First-principles data

Within PBEsol, Ru2RhNiAl4 [P4mm, No. 99] is found to have a bulk modulus of 203 GPa.
VCoGe [P63mc] was studied in RPA@r²SCAN (remark: doubtful: it includes the strain energy of another functional's geometry), where its formation energy equals -0.29 eV/atom.
Sb2As2Se3Te3 [R3m, No. 160] was studied in HSE12, where its calculated smallest direct gap equals 0.545 eV.
Ni5CuGe2 [R-3m] was studied in PBEsol, where its lowest optical phonon at the zone centre (negative if imaginary) equals 78.38 cm⁻¹.
Within HSE12s, TaNbSn4 [I422, No. 97] (under biaxial strain of +3% in the (110) plane) is found to have a volume of 23.1 Å³/atom.
B2 HfRu [Pm-3m, No. 221] ([111] axis strained uniaxially by -1.5%) was studied in PBEsol, where its volume equals 16.3 Å³/atom. In the lab, unstrained HfRu (Pm-3m) shows a volume of 16.90 Å³/atom (diffraction).
MgMnSi [P4/nmm, No. 129] was studied in r2SCAN (remark: doubtful; without LO-TO splitting), where its highest zone-center phonon equals 359 cm-1.
wurtz-stannite AgCd2GaS4 (under biaxial strain of -3% in the (001) plane) was studied in PBEsol+D3(BJ), where its hole mass (harmonic mean over directions) equals 0.398 m_e.
Within SevenNet-0 (machine-learned potential), Y3IrO [R-3c] is found to have a lowest optical phonon at the zone centre (negative if imaginary) of -38.92 cm⁻¹.
Within r2SCAN, Sc2VAsO8 [I-4, No. 82] ([001] axis strained uniaxially by -1%) is found to have an energy relative to the unstrained cell of 0.749 meV/atom and a uniaxial stress, positive in tension of -2.028 GPa.
Nb7Mo [P4/mmm, No. 123] was studied in GFN1-xTB (tight binding), where its elastic constant C44 equals 48.76 GPa, its Poisson's ratio (Hill average) equals 0.332, its longitudinal speed of sound in a polycrystal equals 4.478 km/s, its transverse speed of sound in a polycrystal equals 2.244 km/s and its elastic Debye temperature equals 283.0 K.
CaIrPb2 [Cmcm, No. 63] (under biaxial strain of -1% in the (001) plane) was studied in SG4, where its density of states within about 0.2 eV of the Fermi level equals 0.521 states/eV per atom.
Within r2SCAN, BeHg3Se3Te [Amm2, No. 38] is found to have a density of 7.329 g/cm³, a mean distance to the nearest neighbour of 2.526 Å, a lattice constant a of 4.248 Å, a lattice constant b of 8.545 Å, a lattice constant c of 12.18 Å and a mean distance from the Be site to its 4 nearest neighbours of 2.388 Å.
PdNi3B2 [Fmm2, No. 42] (ε = +2% along [100], all other strain components zero) was studied in r2SCAN, where its density of states within about 0.2 eV of the Fermi level equals 0.541 states/eV per atom, its energy relative to the unstrained cell equals 3.867 meV/atom and its uniaxial stress, positive in tension equals 6.609 GPa.
Within MACE-MPA-0 (machine-learned potential), Hg2SSe [Pmmn, No. 59] is found to have a formation energy of -0.01 eV/atom.
NbPtSe3Te [Cm, No. 8] was studied in r²SCAN+D3(BJ), where its density equals 7.728 g/cm³, its mean distance to the nearest neighbour equals 2.543 Å, its lattice constant a equals 13.93 Å, its lattice constant b equals 3.634 Å, its lattice constant c equals 6.169 Å and its β of the conventional cell equals 116.1 °.
Within PBEsol, Ag2CdSiSTe3 [Cm] is found to have a volume of 28.0 Å³/atom.
In2CdTe2 [P21/m] was studied in HSE06, where its calculated band gap equals 0.00 eV.
Within HSE12s+SOC, La6GeTe3S2 [C2/m, No. 12] (ε = +2.4% along [010], all other strain components zero) is found to have a density of states within about 0.4 eV of the Fermi level of 0.391 states/eV per atom.
Within PET-OMAD-S (machine-learned potential), MgAuSb [F-43m, No. 216] (under biaxial strain of -2% in the (001) plane) is found to have an energy relative to the unstrained cell of 3.970 meV/atom and a mean in-plane stress, positive in tension of -1.456 GPa.
Ga5Al2P3Sb4 [R3m] was studied in SevenNet-0 (machine-learned potential), where its volume equals 25.7 Å³/atom.
Within r2SCAN, RbKNaSb [P63mc] is found to have a lowest optical phonon at the zone centre (negative if imaginary) of 33.47 cm⁻¹.
Within LDA, CsRb3Zn2Sn2 [Pm, No. 6] is found to have a volume of 35.6 Å³/atom.
La4In5Se13 [Pbam] was studied in SevenNet-0 (machine-learned potential), where its shear modulus (Hill average) equals 16.34 GPa, its Young's modulus (Hill average) equals 44.19 GPa, its Poisson's ratio (Hill average) equals 0.352, its longitudinal speed of sound in a polycrystal equals 3.500 km/s, its transverse speed of sound in a polycrystal equals 1.671 km/s and its elastic Debye temperature equals 184.7 K.